Computed values

compound & symmetry & system & functional & result & lab value \\
\hline
Sc5AlN6 & C2/m & -0.5% uniaxial strain along [100] & PBE & unit-cell parameter a 9.895 angstrom; lattice parameter b 4.486 angstrom; unit-cell parameter c 6.293 angstrom; ρ_calc 4.202 g/cm³; average distance from each atom to its closest neighbor 2.183 angstrom; smallest first-neighbour distance of scandium 2.201 angstrom & - \\
monoclinic Li2MnO3 & - & at 9 GPa & LDA & unit-cell parameter a 4.743 angstrom; lattice parameter b 8.207 angstrom; unit-cell parameter c 4.790 angstrom; ρ_calc 4.411 g/cm³; average distance from each atom to its closest neighbor 1.893 angstrom; smallest first-neighbour distance of manganese 1.859 angstrom & Li2MnO3 (C2/m): a = 4.917, b = 8.507, c = 5.012 Å (6 K, neutron powder diffraction, on the paper's own axes); Li2MnO3 (monoclinic C/2m, C2/m) at ambient pressure: density 3.868 g/cm³ (powder, pycnometry) \\
TaMo3Se8 & - & two-dimensional crystal & r2SCAN & unit-cell parameter a 3.369 angstrom; lattice parameter b 11.66 angstrom; average distance from each atom to its closest neighbor 2.538 angstrom; out-of-plane distance between the outermost atoms 3.329 angstrom & - \\
V3Fe3B & Fd-3m & - & PBE & unit-cell parameter a 10.90 angstrom & - \\
Sr2CaMoO6 & Fm-3m & at 2 GPa & PBEsol & unit-cell parameter a 8.182 angstrom; ρ_calc 4.939 g/cm³; average distance from each atom to its closest neighbor 2.128 angstrom; smallest first-neighbour distance of oxygen 1.900 angstrom; longest O bond length in the first coordination shell 1.900 angstrom; relative volume change -1.516 % & - \\
BaMgSTe & R3m & - & PBE & unit-cell parameter a 4.390 angstrom; unit-cell parameter c 21.47 angstrom; ρ_calc 4.467 g/cm³; average distance from each atom to its closest neighbor 2.976 angstrom & - \\
MgCdInGa3O8 & R3m & - & PBEsol & unit-cell parameter a 6.049 angstrom; unit-cell parameter c 15.29 angstrom; ρ_calc 6.054 g/cm³; average distance from each atom to its closest neighbor 2.022 angstrom & - \\
InGaMgO4 & R3m & -0.5% uniaxial strain along [0001] & PBEsol & unit-cell parameter a 3.350 angstrom; unit-cell parameter c 25.18 angstrom; ρ_calc 5.553 g/cm³; average distance from each atom to its closest neighbor 1.985 angstrom; smallest first-neighbour distance of gallium 1.922 angstrom; longest Ga bond length in the first coordination shell 1.953 angstrom & - \\